[DFT-PBE] CrSb2 (Pnnm): density of states within about 0.2 eV of the Fermi level = 0.541 states/eV per atom, spin polarisation near the Fermi level = -92.44 %, largest spin moment on one atom = 1.896 μB; vs observed: ordered moment = 1.94 μB (marcasite/loellingite type, for Cr, 4 K, neutron diffraction)
[PBE+D3(BJ)] TiS2 (P-3m1): density = 3.462 g/cm³, mean distance to the nearest neighbour = 2.410 Å, lattice constant a = 3.359 Å, lattice constant c = 5.498 Å, mean distance from the Ti site to its 6 nearest neighbours = 2.410 Å; vs observed: density = 3.28 g/cm³, a = 3.407, c = 5.695 Å (1T, CdI2-type)
[DFT-PBEsol] TiMo2Se6, nanosheet, lattice parameters set to TiMo2S6 values: work function = 5.00 eV
[SevenNet-l3i5 (machine-learned potential)] In5P4As (Imm2), -3% axial strain in the [010] direction: energy relative to the unstrained cell = 6.887 meV/atom, uniaxial stress, positive in tension = -2.748 GPa
[r2SCAN+rVV10] maricite NaMnPO4 (Pnma), -0.5% isotropic strain within the (100) plane (remark: not the ground state): net moment = 0.71 μB/atom
[PET-OMat-S (machine-learned potential)] SrCaGa2H2F8 (I4/mmm), -1% isotropic strain within the (100) plane: energy relative to the unstrained cell = 1.304 meV/atom, mean in-plane stress, positive in tension = -1.564 GPa
[DFT-r2SCAN] Pb2LaTaO6 (P4/mmm): calculated band gap = 0.34 eV
[rSCAN] NbWO4 (Cmmm) (remark: doubtful: the average over energy may be far from the value at the Fermi level itself, and can even change the other way): density of states within about 0.2 eV of the Fermi level = 0.482 states/eV per atom
[DFT-PBEsol] InGa4As5 (I-4m2): shear modulus (Hill average) = 38.47 GPa, Young's modulus (Hill average) = 96.65 GPa, elastic constant C11 = 124.3 GPa, elastic constant C12 = 24.75 GPa, elastic constant C13 = 48.46 GPa, elastic constant C33 = 102.7 GPa
[DFT-PBEsol] AuScO2 (P63/mmc), +3% (0001) biaxial strain, out-of-plane dimension fixed (remark: doubtful): mean distance to the nearest neighbour = 2.076 Å, shortest distance from O to its first shell of neighbours = 2.053 Å
[DFT-PBE] Al3PAs2 (P3m1): hole mass (harmonic mean over directions) = 0.267 m_e, shear modulus (Hill average) = 42.12 GPa, Young's modulus (Hill average) = 105.8 GPa, elastic constant C11 = 136.0 GPa, elastic constant C12 = 44.33 GPa
[PET-OMat-S (machine-learned potential)] W4Ti (R-3m): bulk modulus = 252 GPa
[SCAN] Ta3As5 (Pmmm): calculated band gap = 0.00 eV
[DFT-PBEsol] CaZn3O4 (R3m), -2.4% axial strain in the [11-20] direction: calculated band gap = 0.99 eV
[DFT-PBEsol] CuVSSe (Pmm2), +1% isotropic strain within the (001) plane: lattice constant a = 3.895 Å, lattice constant b = 3.901 Å, lattice constant c = 5.169 Å, density = 4.769 g/cm³, mean distance to the nearest neighbour = 2.297 Å, shortest distance from Se to its first shell of neighbours = 2.414 Å
[DFT-PBE] SnHf3O8 (P3m1), -3% isotropic strain within the (10-10) plane: mean electron mass = 1.00 m_e
[PW91] TaNbN2 (Imm2), -3% (100) biaxial strain, out-of-plane dimension fixed: calculated band gap = 0.00 eV
[DFT (LDA)] RuCu3 (Fm-3m): net moment = 0.27 μB/atom
[r2SCAN+rVV10] Fe3AlO6 (R3): largest spin moment on one atom = 4.033 μB
[DFT-PBEsol] GeSn3O8 (C2/m): density = 6.729 g/cm³, mean distance to the nearest neighbour = 1.968 Å, lattice constant a = 9.307 Å, lattice constant b = 6.269 Å, lattice constant c = 4.710 Å, β of the conventional cell = 90.22 °
[DFT-PBE] Sr2PbTiO6 (P4mm), +4.5% [110]/[001] shear strain: mean distance to the nearest neighbour = 2.093 Å, shortest distance from Sr to its first shell of neighbours = 2.513 Å
[DFT-HSE06] GaAlAsSb (P3m1), +1% isotropic strain within the (0001) plane: calculated smallest direct gap = 0.989 eV
[DFT-PBE] B2NP (R3m), +0.75% biaxial strain in the (0001) plane: volume = 9.0 Å³/atom
[DFT-PBE] Nb4AsP3 (C2), -2% axial strain in the [010] direction (remark: doubtful): density of states within about 0.2 eV of the Fermi level = 0.119 states/eV per atom